Computed values

Mn2Pt5Ga [Cmmm], (110) surface by r2SCAN meta-GGA -> WF 4.68 eV
InGe [F-43m, #216] by r²SCAN+rVV10 -> net magnetic moment μ 0.00 Bohr magnetons per atom
Y4As3 [R-3m, #166] by r²SCAN+D4 -> energy per unit area required to peel a layer from the bulk 106.8 meV Å⁻², non-dispersion part of the exfoliation energy 97.83 meV Å⁻²
WSr3N4 [P-421c, #114] by r²SCAN+rVV10 -> net magnetic moment μ 0.00 Bohr magnetons per atom
Cs6OBr4 [R-3c, #167] by r²SCAN+rVV10 -> compression modulus 14 GPa
Ta3ErO9 [P21/m, #11] by r2SCAN meta-GGA (remark: 4f moments left out) -> net magnetic moment μ 0.00 Bohr magnetons per atom
half-Heusler SnPtTi by r2SCAN meta-GGA -> ρ_calc 10.14 g/cm^3, energy relative to competing phases -259 meV/atom, E_coh per atom 5.48 eV atom⁻¹
Zr15Y16SiO56 [R-3m, #166] by r2SCAN meta-GGA -> heat of formation -3.76 eV atom⁻¹
Bi5PS6 [C2/m, #12] by r2SCAN meta-GGA -> ρ_calc 6.84 g/cm^3, E_coh per atom 2.97 eV atom⁻¹
V2NbC2 [R-3m, #166] by r2SCAN meta-GGA -> heat of formation -0.57 eV atom⁻¹
cubic indium phosphide [F-43m, #216] by HSE06 hybrid DFT -> calculated minimum direct energy gap 1.35 eV; vs measured: band gap 1.42 eV (zincblende)
Tl3CO3F [P63/m, #176] by r²SCAN+rVV10 -> heat of formation -1.40 eV atom⁻¹
NbTl3Se4 [I-43m, #217] by r²SCAN+rVV10 -> compression modulus 26 GPa
Pt2BaS3 [P41212, #92] by r2SCAN meta-GGA -> ρ_calc 7.20 g/cm^3, energy relative to competing phases 0 meV/atom, E_coh per atom 4.88 eV atom⁻¹
BeGeAsP [I212121, #24] by HSE06 with spin-orbit coupling where it matters, averaged at 300 K, over all directions -> avg. mh* at the HSE06 level 0.37 m₀
PtAsBr [P42/mmc, #131] by r2SCAN meta-GGA -> heat of formation -0.46 eV atom⁻¹